AlCu (No. 123) | DFT (PBE) | density: 5.565 g/cm³ | mean distance to the nearest neighbour: 2.609 Å | lattice constant a: 2.872 Å | lattice constant c: 3.275 Å | mean distance from the Cu site to its 12 nearest neighbours: 2.696 Å; vs measured: AlCu (η, C2/m): density = 5.31 g/cm³
cobalt antimony sulfide (CoSbS) (No. 198) | MACE-MPA-0+D3(BJ) (machine-learned potential) | volume: 16 Å³ per atom; vs measured: CoSbS (Pmn21): volume = 17.15 Å³/atom (diffraction)